{"compound": "Fe2Pt2CuNi2", "space_group": "C2/m", "method": "DFT (PBEsol)", "average volume per atom [Å^3/atom]": 12.3}
{"compound": "TaVSi6C8", "space_group": "Pm", "system": "+3% uniaxial strain along [100]", "method": "DFT (r2SCAN)", "average volume per atom [Å^3/atom]": 11.2}
{"compound": "LiNbO3-type ZnGeO3", "space_group": "R3c", "system": "at 3 GPa", "method": "hybrid DFT (HSE06)", "average volume per atom [Å^3/atom]": 9.4}
{"compound": "Ti3Si5Ge", "space_group": "C2", "method": "r2SCAN+SOC", "average volume per atom [Å^3/atom]": 14.3}
{"compound": "C16H24Cl2N2O4", "space_group": "P-1", "system": "+1% biaxial strain in the (001) plane", "lab value": "unstrained C16H24Cl2N2O4 (P-1): volume = 8.71 Å³/atom (100 K, diffraction)", "method": "PET-OMAD-S+D3(BJ) (machine-learned potential)", "average volume per atom [Å^3/atom]": 8.4}
{"compound": "C18H8N4O2", "space_group": "C2/m", "lab value": "volume = 10.04 Å³/atom (296 K, diffraction)", "method": "SevenNet-0+D3(BJ) (machine-learned potential)", "average volume per atom [Å^3/atom]": 9.4}
{"compound": "ordered MoPtSe2.5Te1.5", "space_group": "P3m1", "method": "r2SCAN+rVV10", "average volume per atom [Å^3/atom]": 23.3}
{"compound": "W2VSnS8", "space_group": "Imm2", "system": "-1.5% biaxial strain in the (010) plane", "method": "HSE06+D3(BJ)", "average volume per atom [Å^3/atom]": 17.4}
{"compound": "Sr4SbAsBr2", "space_group": "I-4m2", "method": "DFT (PBEsol)", "average volume per atom [Å^3/atom]": 33.4}
{"compound": "B3Al4As6Sb", "space_group": "Imm2", "method": "PET-OMAD-S (machine-learned potential)", "average volume per atom [Å^3/atom]": 19.3}
{"compound": "MoRu4Co3", "space_group": "Cmm2", "method": "DFT (r2SCAN)", "average volume per atom [Å^3/atom]": 12.8}
{"compound": "Zr6N", "space_group": "P-31m", "system": "+1% uniaxial strain along [11-20]", "method": "SevenNet-0 (machine-learned potential)", "average volume per atom [Å^3/atom]": 21.3}
{"compound": "PtCo2GeSi2", "space_group": "Amm2", "method": "DFT (r2SCAN)", "average volume per atom [Å^3/atom]": 13.8}
{"compound": "Ti4CoNiAl5", "space_group": "Pm", "system": "-3% biaxial strain in the (010) plane", "method": "EAM (force field)", "remark": "doubtful: it relaxed to a cell whose proportions differ from the given one's by over 8%", "average volume per atom [Å^3/atom]": 16.0}
{"compound": "Nb2SnTe6", "space_group": "C2/m", "method": "rVV10", "average volume per atom [Å^3/atom]": 30.0}
{"compound": "YAg2Ga2", "space_group": "I4/mmm", "system": "at 10 GPa", "method": "DFT (PBEsol)", "average volume per atom [Å^3/atom]": 17.5}
{"compound": "Rb3Na6SbAs2O12", "space_group": "I222", "method": "SevenNet-0 (machine-learned potential)", "average volume per atom [Å^3/atom]": 17.0}
{"compound": "BaCaSnBiO6", "space_group": "F-43m", "method": "OFR2", "average volume per atom [Å^3/atom]": 14.9}
{"compound": "B2 NiMn", "system": "-0.5% biaxial strain in the (001) plane", "lab value": "unstrained NiMn (Pm-3m): volume = 13.23 Å³/atom (diffraction)", "method": "DFT (PBEsol)", "average volume per atom [Å^3/atom]": 11.8}
{"compound": "LaLuCu2O5", "space_group": "Cm", "method": "DFT (r2SCAN)", "average volume per atom [Å^3/atom]": 12.9}
{"compound": "CrP2", "space_group": "P-6m2", "method": "vdW-DF", "average volume per atom [Å^3/atom]": 15.3}
{"compound": "B2AsBi", "space_group": "R3m", "system": "+1% uniaxial strain along [11-20]", "method": "PET-MAD-S 1.6+D3(BJ) (machine-learned potential)", "average volume per atom [Å^3/atom]": 17.0}
{"compound": "Sr4Ag3Sn", "space_group": "Pmm2", "method": "DFT (r2SCAN)", "average volume per atom [Å^3/atom]": 32.7}
{"compound": "NbSn2Se3S3", "space_group": "R3", "method": "r2SCAN+D3(BJ)", "average volume per atom [Å^3/atom]": 24.3}
{"compound": "CaFe2C2", "space_group": "I4/mmm", "system": "at 6 GPa", "method": "r2SCAN-L", "average volume per atom [Å^3/atom]": 11.3}
{"compound": "Hf2TiRu", "space_group": "P4/mmm", "method": "rSCAN", "average volume per atom [Å^3/atom]": 18.2}
{"compound": "In2AlAs3", "space_group": "Cm", "method": "DFT (PBEsol)", "average volume per atom [Å^3/atom]": 26.3}
{"compound": "BeZn4S3Se2", "space_group": "R3m", "method": "DFT (PBEsol)", "average volume per atom [Å^3/atom]": 19.4}
{"compound": "Ag3Zn2F7", "space_group": "I4/mmm", "method": "PET-MAD-S 1.6 (machine-learned potential)", "average volume per atom [Å^3/atom]": 13.2}
{"compound": "Mg6SnSiNF", "space_group": "F-43m", "system": "-1.6% uniaxial strain along [111]", "method": "hybrid DFT (HSE06)", "average volume per atom [Å^3/atom]": 16.3}
{"compound": "Rb2K2CdBi2", "space_group": "R-3m", "system": "+1% biaxial strain in the (10-10) plane", "method": "SevenNet-l3i5 (machine-learned potential)", "average volume per atom [Å^3/atom]": 52.6}
{"compound": "rosiaite-type NiSb2O6", "system": "at 1.5 GPa", "method": "DFT (r2SCAN)", "average volume per atom [Å^3/atom]": 11.3}